Simulation summary

When NbPdSe (P2_13) is calculated with MACE-MPA-0 (machine-learned potential), the volume per atom is 18.8 Å³ per atom.

We ran GGA-PBEsol on GeSn (C2/m) (under biaxial strain of -1.6% in the (001) plane) and found that its volume per atom is 27.9 Å³ per atom.

When Fe (iron) (Fm-3m) (spin arrangement: tetrahedral) is calculated with GGA-PBEsol, the volume per atom is 10.1 Å³ per atom. Measurements on Fe (Im-3m) find a volume of 11.64 Å³/atom (10 K, diffraction).

We ran GGA-PBEsol on GeOs3 (Pm-3m) and found that its volume per atom is 14.2 Å³ per atom.

We ran PET-OMat-S (machine-learned potential) on Ti2Ta2AgCu5 (P4mm) and found that its volume per atom is 14.8 Å³ per atom.

When ClCoTe (P2_1/m) is calculated with vdW-DF2, the volume per atom is 23.5 Å³ per atom.

We ran GGA-PBEsol on O8Sb2Sr3 (R-3m) (under biaxial strain of +1% in the (0001) plane) and found that its volume per atom is 15.9 Å³ per atom.

When PSiTi (P4/nmm) (+1% strain applied along the [110] axis) is calculated with PET-MAD-S 1.6 (machine-learned potential), the volume per atom is 14.8 Å³ per atom.

When PdPtSi2 (P4mm) (+0.5% uniaxial strain along [100]) is calculated with HSE, the volume per atom is 14.2 Å³ per atom.

We ran PET-MAD-S 1.6 (machine-learned potential) on SrTa2P2O11 (Cm) and found that its volume per atom is 13.8 Å³ per atom.

We ran r²SCAN on B4InN5 (I-4) and found that its volume per atom is 7.4 Å³ per atom.

We ran r2SCAN+rVV10 on Se8Ti3V (P-3m1) and found that its volume per atom is 21.7 Å³ per atom.